Simulation summary

| formula | space group | case | theory | remark | result | lab value |
|---|---|---|---|---|---|---|
| holmium orthoferrite perovskite | - | - | HSE | in its own antiferromagnetic order; 4f moments left out | magnetic moment per atom 0.00 μ_B/atom | saturation moment per atom = 0.0082 μB (orthoferrite, in a saturating field, weak ferromagnetic moment of canted antiferromagnet) |
| α-magnesium orthosilicate | - | - | AM05 | - | single-crystal elastic constant C33 305 GPa; single-crystal elastic constant C44 76.0 GPa; single-crystal elastic constant C66 63.2 GPa | - |
| InHfPd2 | Fm-3m | - | rVV10 | - | V/N 18.3 Å^3/atom | - |
| B2 YRh | Pm-3m | - | rev-vdW-DF2 | - | magnetic moment per atom 0.00 μ_B/atom | - |
| Ba6BiB3S12 | P21/c | - | B3LYP | it relaxed far from the starting structure | calculated electronic band gap 3.90 eV | - |
| lithium tungstate | R-3 | - | r²SCAN, corrected for spin-orbit coupling | - | E_form -2.42 eV/atom | formation enthalpy = -1604 kJ/mol (trigonal) |
| GaVNi2 | Fm-3m | - | HSEsol | - | unit cell dimension a 5.704 Å | a = 5.806 Å (diffraction) |
| Bi2Cs3I6Cl3 | P-3m1 | using the r2SCAN-rVV10 relaxed structure | HSE | - | calculated electronic band gap 2.65 eV | band gap = 2.07 eV |
| perovskite samarium chromite | - | - | r²SCAN+U | in its own antiferromagnetic order; 4f moments left out | magnetic moment per atom 0.00 μ_B/atom | - |
| scheelite-type lithium gadolinium fluoride | - | - | HSE | - | calculated electronic band gap 9.99 eV | - |
| full-Heusler MnRu2Ge | - | - | revTPSS | - | V/N 13.1 Å^3/atom | - |
| hexagonal ReB2 | P63/mmc | - | PBE+D3 | - | longitudinal sound speed 7.59 km/s; shear wave velocity 4.74 km/s; Debye temperature 743 K | Debye temperature = 738 K (polycrystal, 300 K, from elastic constants, resonant ultrasound spectroscopy) |
| Au3Y | Pmmn | - | HSEsol | - | unit cell dimension a 4.992 Å; unit cell dimension b 6.019 Å; cell parameter along the c axis 5.092 Å | - |
| SbSeI | Pnma | - | r²SCAN+D3 | - | calculated electronic band gap 1.66 eV | optical gap = 1.66 eV (single crystal, 300 K, optical transmission) |
| TaFe2 | P63/mmc | - | BEEF-vdW | - | E_form -0.16 eV/atom | formation enthalpy = -57.8 kJ/mol |
| bixbyite indium(III) oxide | - | - | vdW-DF2 | - | V/N 14.3 Å^3/atom | volume = 12.94 Å³/atom (diffraction) |
| potassium dimolybdate | P-1 | geometry optimized at the r²SCAN-D4 level | r²SCAN | - | high-frequency dielectric constant 3.19 | - |
| calcium metagermanate perovskite | Pnma | - | RPBE | - | compression modulus 151 GPa | bulk modulus = 198 GPa (perovskite) |
| cubic STO | Pm-3m | - | revPBE+D3 | without LO-TO splitting | highest Γ-point phonon frequency 531 cm-1 | highest zone-centre phonon = 546 cm⁻¹ (cubic perovskite, earlier experimental reports) |
| spinel mercury chromium selenide | - | - | PBE+U | - | spin magnetic moment μS on the chromium atom 3.17 Bohr magnetons | ordered moment = 3 μB (for Cr, 2 K, saturation magnetization per Cr ion) |
| rutile CrO2 | P42/mnm | - | r²SCANh | - | calculated electronic band gap 0.00 eV | - |
| skutterudite cobalt triphosphide | - | - | HSE06+D3 | - | compression modulus 176 GPa | bulk modulus = 152 GPa (skutterudite) |
| disilicon dinitride oxide | Cmc21 | - | PET-MAD, Reuss's bound at 300 K, on a structure that the potential relaxed and DFT didn't | - | compression modulus 132 GPa | - |
| tetragonal sodium thiophosphate | P-421c | - | BLYP | the highest of several in any direction | long-wavelength LO phonon frequency ωLO 514 cm-1 | - |
| RbAg2SbS4 | P3221 | - | optB86b-vdW | - | unit cell dimension a 6.628 Å; cell parameter along the c axis 16.659 Å | a = 6.63, c = 16.7 Å (diffraction) |
| cubic rubidium hexaiodotellurate | - | using the r2SCAN-rVV10 relaxed structure | r²SCAN+rVV10 with independent particles and HSE06's gap, where absorption reaches 1 per μm | by direct transitions alone, 0.39 eV above the indirect gap | calculated Eg^opt 2.10 eV | Rb2TeI6 (P4/mnc): optical gap = 1.46 eV (300 K, diffuse reflectance) |
| V5Ge3 | I4/mcm | - | r²SCAN+D4 | - | spin magnetic moment μS on the vanadium atom 0.98 Bohr magnetons | - |
| germanium | - | - | HSE | - | V/N 22.9 Å^3/atom | volume = 22.64 Å³/atom (298 K, diffraction) |
| Cd4As2Br3 | Pa-3 | - | HSE | - | unit cell dimension a 12.863 Å | a = 12.625 Å (150 K, diffraction) |
| chalcopyrite silver thiogallate | I-42d | - | r²SCAN+rVV10 | - | highest zone-centre mode frequency (LO/TO splitting included) 395 cm-1 | - |
| ruthenium(IV) oxide | Pa-3 | - | rVV10 | - | E_form -1.20 eV/atom | RuO2 (tetragonal, P42/mnm): formation enthalpy = -305 kJ/mol (298 K) |
| B20 iron germanide | - | - | GGA-PBEsol | - | magnetic moment per atom 0.51 μ_B/atom | saturation moment per atom = 0.5 μB (cubic B20) |